{"formula": "orthorhombic AgAlSeTe", "sg": "I2₁2₁2₁", "xc": "BEEF-vdW", "computed minimum direct energy gap [eV]": 1.142}
{"formula": "orthorhombic barium strontium zirconium oxide (BaSrZr₂O₆)", "sg": "Imm2", "xc": "r2SCAN", "computed minimum direct energy gap [eV]": 4.119}
{"formula": "alpha-cristobalite GeO2", "sg": "P41212", "experiment": "GeO2 (rutile, P42/mnm): band gap 4.68 eV (10 K, optical absorption)", "xc": "revM06", "computed minimum direct energy gap [eV]": 7.638}
{"formula": "rhombohedral Ga₂Al₃PSb₄", "sg": "R3m", "case": "under +1.5% shear between [0001] and [112̄0]", "xc": "optB86b-vdW", "remark": "doubtful: the gap is so narrow that the bands may be crossed or inverted", "computed minimum direct energy gap [eV]": 0.032}